* LaScAl2O6 in I-42m, tetragonal: MACE-MPA-0 (machine-learned potential) (remark: without LO-TO splitting) highest zone-center phonon frequency 748 cm-1
* antifluorite Li2S in Fm-3m: r²SCAN+D3(BJ) (remark: without LO-TO splitting) highest zone-center phonon frequency 396 cm-1; vs experiment: highest zone-centre phonon 373 cm⁻¹ (powder, Raman spectroscopy)
* AlPtCu2 in P2/m: EAM (force field) (remark: doubtful: it relaxed to a cell whose proportions differ from the given one's by over 8%; without LO-TO splitting) highest zone-center phonon frequency 320 cm-1
* LiZnPS4 in I-4, at 1 GPa: DFT (PBE) (remark: without LO-TO splitting) highest zone-center phonon frequency 534 cm-1
* Al2TaBiO8 in P2, monoclinic: PET-OMAD-S (machine-learned potential) (remark: without LO-TO splitting) highest zone-center phonon frequency 791 cm-1
* Zn2SeTe in P3m1, trigonal: PET-OMat-S (machine-learned potential) (remark: without LO-TO splitting) highest zone-center phonon frequency 196 cm-1
* ScAlN2 in P4/mmm, tetragonal, under an applied pressure of 6 GPa: DFT (PBE) (remark: without LO-TO splitting) highest zone-center phonon frequency 641 cm-1
* MoN in P6_3/mmc, hexagonal, in the unit cell of NbN: MACE-MPA-0 (machine-learned potential) (remark: without LO-TO splitting) highest zone-center phonon frequency 319 cm-1